Computed values

formula & space group & system & experiment & functional & remark & result \\
\hline
(100) orthorhombic HfS4Sr2 surface & No. 55 & 14.6 Å thick film & - & r2SCAN & - & E_vac − E_VBM 5.32 eV \\
trigonal CrMo7N8 & No. 156 & - & - & PBEsol & - & D(E) averaged from about 0.4 eV below to about 0.4 eV above E_F 0.436 states/eV per atom \\
monoclinic AlC3MoNbTa & No. 6 & - & - & LDA & - & D(E) averaged from about 0.4 eV below to about 0.4 eV above E_F 0.371 states/eV per atom \\
hexagonal AlFe3Sc2 & No. 194 & - & - & HSE06 & doubtful: it includes the strain energy of another functional's geometry & E_f -0.10 eV per atom \\
Fe6ZnGe & P4/mmm & - & - & PBEsol & - & volume 11.6 Å^3/atom \\
orthorhombic S3SeZr8 & No. 44 & - & - & PET-OMAD-S (machine-learned potential) & - & volume 20.1 Å^3/atom \\
Cd4HgS2TeSe2 & Cm & - & - & r2SCAN & - & CBM effective mass 0.08 m0 \\
tetragonal Co5MnZn2 & No. 139 & - & - & r2SCAN & - & volume 11.6 Å^3/atom \\
tetragonal CrNi4 & No. 87 & - & - & LDA (VWN) & - & D(E) averaged from about 0.2 eV below to about 0.2 eV above E_F 1.257 states/eV per atom \\
triclinic IrLa6P2Se3 & No. 2 & neutral La interstitial, relative to the pure elements, supercell of 36 atoms & - & r2SCAN & - & formation energy E_f 3.17 eV \\
tetragonal CuSb2Sn & No. 122 & neutral Sb vacancy, periodic cell with 32 atoms & - & PBEsol & - & D(E) averaged from about 0.4 eV below to about 0.4 eV above E_F 0.516 states/eV per atom \\
tetragonal Fe4Ni3Pt & No. 139 & - & - & PBEsol & - & E_f -0.09 eV per atom \\
(10-11) trigonal Ag2SrTe2 surface & No. 164 & 14.2 Å thick film & - & HSE06 & - & calculated E_g^dir 1.920 eV \\
orthorhombic LiPSr & No. 62 & - & - & WC & - & calculated energy gap 1.16 eV \\
trigonal Hf2S8SnTi & No. 156 & neutral S vacancy (site 4 of 8), periodic cell with 36 atoms & - & r2SCAN+rVV10 & - & calculated E_gap (HOMO-LUMO) 0.026 eV \\
(010) monoclinic MgO3Zn2 surface & No. 9 & 9.6 Å thick film & - & HSE06 & - & E_vac − E_CBM 3.18 eV \\
cubic AgCo4Se8 & No. 216 & - & - & r2SCAN & - & volume 19.7 Å^3/atom \\
trigonal Co4CuNi2 & No. 156 & - & - & SevenNet-0 (machine-learned potential) & - & K_0 150 GPa \\
trigonal Ag2InO4Sc & No. 164 & - & - & PBEsol & - & hole conductivity effective mass (directional harmonic mean) 0.694 m0; G_Hill 35.78 GPa; Hill-averaged Young's modulus 98.36 GPa; elastic modulus C11 190.3 GPa; elastic modulus C12 71.55 GPa \\
Cs4RhO4 & C2/m & - & - & PBEsol & - & maximum spin magnetic moment on a single atom 1.351 μ_B \\
hexagonal Mg3Pd & No. 194 & - & Mg3Pd (P63cm): volume = 19.39 Å³/atom (293 K, diffraction) & r2SCAN & - & volume 19.4 Å^3/atom \\
monoclinic AuCu3Ga4Sc4 & No. 6 & - & - & PBEsol & - & calculated energy gap 0.00 eV \\
MgNi4O8 & R-3m & - & - & r2SCAN & not the ground state & maximum spin magnetic moment on a single atom 1.676 μ_B \\
CsGeO6I & P312 & neutral F interstitial, 27-atom cell & - & B1WC & - & calculated maximum bandgap in the neighbourhood of the Fermi energy 3.144 eV; calculated E_gap (HOMO-LUMO) 0.771 eV; net spin magnetisation per cell 1 μ_B; maximum spin magnetic moment on a single atom 0.622 μ_B \\